C44: calculated and measured

Mo3Sb7 (Im-3m): calculated: DFT (r2SCAN) 65.7 GPa | experiment: 68 GPa (300 K, resonant ultrasound spectroscopy); 65 GPa (cubic, single crystal, 300 K, inelastic x-ray scattering group velocities)
LaF3 (P-3c1): calculated: DFT (r2SCAN) 32.3 GPa | experiment: 34 GPa (single crystal, 298 K)
BN (P63/mmc): calculated: rVV10 2.97 GPa | experiment: 2.52 GPa (hexagonal, pyrolytic); 6.2 GPa (hexagonal, Raman spectroscopy); 7.7 GPa (hexagonal layered, inelastic x-ray scattering)
hexagonal Ti5Si3: calculated: rev-vdW-DF2 92.8 GPa; DFT (PBEsol) 99.3 GPa; PBE0 114 GPa; vdW-DF2 76.4 GPa; DFT (PBE) 92.8 GPa; RPBE 89.4 GPa; hybrid DFT (HSE06) 110 GPa; DFT-LDA 102 GPa | experiment: 93 GPa (hexagonal Ti5Si3, 298 K)
NaCl-type HfC: calculated: hybrid DFT (HSE06) 195 GPa; r²SCAN0 207 GPa; DFT-LDA 178.9 GPa; CHGNet 0.3.0 (machine-learned potential) 82.16 GPa; PBE0 198 GPa; vdW-DF-cx 171 GPa; LAK 190 GPa; HSEsol 197 GPa | experiment: 180 GPa
cinnabar (HgS) (P3221): calculated: DFT (PBEsol) 18.18 GPa; PET-OMat-S (machine-learned potential) 9.44 GPa; PBE+D3(BJ) 19.07 GPa; r²SCAN+rVV10 and r²SCAN 19.6 GPa; DFT-LDA 23.6 GPa; PET-MAD-S 1.6+D3(BJ) (machine-learned potential) 18.2 GPa; DFT (r2SCAN) 15.08 GPa; r²SCAN+rVV10 19.01 GPa | experiment: 21.4 GPa (α (cinnabar), single crystal, constant electric field)
rock-salt TaC (Fm-3m): calculated: HSEsol 205 GPa; PBE0 197 GPa; r²SCAN+D3 194 GPa; hybrid DFT (HSE06) 202 GPa; vdW-DF-cx 179 GPa; DFT (PBE) 178.7 GPa; DFT-LDA 189 GPa; AM05 184 GPa | experiment: 153 GPa (B1, single crystal, ultrasonics); 190 GPa (B1, single crystal, neutron data)
cubic BAs (F-43m): calculated: hybrid DFT (HSE06) 161 GPa; r²SCAN0 168 GPa; DFT (r2SCAN) 157.3 GPa; vdW-DF3-opt2 146 GPa; DFT-LDA 156 GPa; PBE0 162 GPa; DFT (PBE) 144.2 GPa; r²SCAN+D3(BJ) 161.2 GPa | experiment: 149 GPa (cubic, single crystal, 298 K); 173 GPa (single crystal, 295 K, picosecond interferometry)